DFT-r2SCAN run on K2CeP2O8 (P21/c) finished: volume = 13.7 Å³/atom; vs experiment: K2CeP2O8 (I41/amd): volume = 15.86 Å³/atom (diffraction)
DFT-HSE06 run on Na2PbUCl8 (P2/m) finished: computed band gap = 2.81 eV
DFT-r2SCAN run on Pt6MgSc (P4/mmm) finished: nearest neighbours (Mg–Pt) = 2.78 Å, nearest neighbours (Pt–Pt) = 2.78 Å, nearest neighbours (Sc–Pt) = 2.80 Å
r2SCAN+U run on PuIn2CsCl6 (C2) finished: electrons per atom (filled shells, Cs 5p) = 6.0, band centre from the valence band top (filled shells, Cs 5p) = -7.66 eV, electrons per atom (filled shells, In 5s) = 1.9, band centre from the valence band top (filled shells, In 5s) = -2.19 eV, electrons per atom (filled shells, In 5p) = 0.7, electrons per atom (filled shells, Pu 6d) = 1.8
r2SCAN+U run on TiLiCs2F6 (C2/m) finished: mean Bader basin volume (Cs) = 34.5 Å³, mean Bader basin volume (Li) = 2.9 Å³, mean Bader basin volume (Ti) = 7.9 Å³, mean Bader basin volume (F) = 15.9 Å³
DFT-r2SCAN run on PdNi2Ge4 (R-3m) finished: shear modulus = 53.6 GPa, Young's modulus = 142 GPa, Poisson ratio = 0.33, density = 8.03 g/cm³, hydrostatic bulk modulus = 136 GPa, universal anisotropy index = 0.55
DFT-r2SCAN run on Zn4NbHf3 (P4/mmm) finished: resistivity times mean free path along worst axis = 54.6 ×10⁻¹⁶ Ω m²
DFT-r2SCAN run on AlGaTi4 (C2/m) finished: field gradient Vzz (Ga) = 6.60 ×10²¹ V/m², field gradient's asymmetry (Ga) = 0.43, quadrupole coupling size (Ga) = 27.3 MHz, highest NQR line (Ga) = 14.1 MHz, field gradient Vzz (Al) = 2.64 ×10²¹ V/m², field gradient's asymmetry (Al) = 0.18
r2SCAN+rVV10 run on PuO2(IO3)2 (P21/c) finished: electron density of states mass = 13 m_e, effective density of conduction states at 300 K = 1.2e+21 per cm³, distance to the next conduction band of its spin = 0.00 eV, distance to the conduction bottom of the other spin = 0.37 eV, hole mass = 8.4 m_e, hole density of states mass = 5.6 m_e
DFT-r2SCAN run on Al3Zr12Mg (P4/mmm) finished: reflectance (450 nm) = 54 %, reflectance (550 nm) = 57 %, reflectance (633 nm) = 56 %, reflectance (650 nm) = 56 %
r2SCAN+U run on MnAmTeO6 (C2/c) finished: magnetisation = 0.98 T
DFT-r2SCAN run on erbium gallium garnet (Ga5Er3O12) finished: electron density of states mass = 0.33 m_e, effective density of conduction states at 300 K = 4.8e+18 per cm³, distance to the next conduction band = 1.33 eV, hole mass = 5.5 m_e, hole density of states mass = 12 m_e, effective density of valence states at 300 K = 9.9e+20 per cm³
DFT-r2SCAN run on PaCsTeO6 (Imma) finished: nearest neighbours (Te–O) = 1.91 Å, nearest neighbours (Pa–O) = 2.14 Å, nearest neighbours (Cs–O) = 3.35 Å
DFT-r2SCAN run on AuMnZr2 (P4/mmm) finished: unscreened plasma energy of free electrons = 4.90 eV, least unscreened plasma energy over polarisations = 4.80 eV, lowest plasmon = 13.75 eV, plasmonic quality −ε1/ε2 at 633 nm = 0.18, sunlight absorbed by an opaque piece = 41 %, daylight through a 10 nm film = 26 %
DFT-r2SCAN run on Mn2TiAl (P4/mmm) finished: permittivity at 633 nm (ε1) = 3.9, permittivity at 633 nm (ε2) = 19
r2SCAN+U run on Ni2CrV3P6O24 (P1) finished: elastic constant (C45) = -9.9 GPa, elastic constant (C46) = 3.5 GPa, elastic constant (C56) = 5.1 GPa
r2SCAN+rVV10 run on RhBa6N2I3 (C2/m) finished: formation energy = -1.21 eV/atom
r2SCAN+rVV10 run on Th2ScRb3Te6 (C2/m) finished: states at the Fermi level per eV per atom of its element (Sc 3d) = 1.64, states at the Fermi level per eV per atom of its element (Th 6d) = 1.56, states at the Fermi level per eV per atom of its element (Th 5f) = 0.41, states at the Fermi level per eV per atom of its element (Te 5s) = 0.005, states at the Fermi level per eV per atom of its element (Te 5p) = 0.089
DFT-r2SCAN run on FePdCu (P21/m) finished: site moments (Fe) = 3.19 μB, site moments (Pd) = 0.24 μB, site moments (Cu) = 0.05 μB
DFT-HSE06 run on CaH2Cl6 (C2/c) finished: computed band gap = 4.68 eV
r2SCAN shifted to the HSE06 gap run on CdBi2O2Se2 (P42/nmc) finished: computed onset above band gap = 0.38 eV, onset of direct absorption at 10 per μm = 2.86 eV, direct absorption at 589 nm = 0.57 per μm, efficiency of an ideal solar cell 0.5 μm thick by direct absorption = 15.4 %
DFT-r2SCAN run on Sn4Ca4Ba3 (Immm) finished: electron mass (along a) = 0.28 m_e, electron mass (along b) = 0.31 m_e, electron mass (along c) = 0.94 m_e
DFT-r2SCAN run on TaScBa2S6 (R-3m) finished: volume = 24.6 Å³/atom
DFT-r2SCAN run on Sn2Cs2Ge2O7 (P-3m1) finished: field gradient Vzz (Cs) = 3.32 ×10²¹ V/m², field gradient's asymmetry (Cs) = 0.00, quadrupole coupling size (Cs) = 0.276 MHz, highest NQR line (Cs) = 0.059 MHz, field gradient Vzz (Sn) = -23.0 ×10²¹ V/m², field gradient's asymmetry (Sn) = 0.00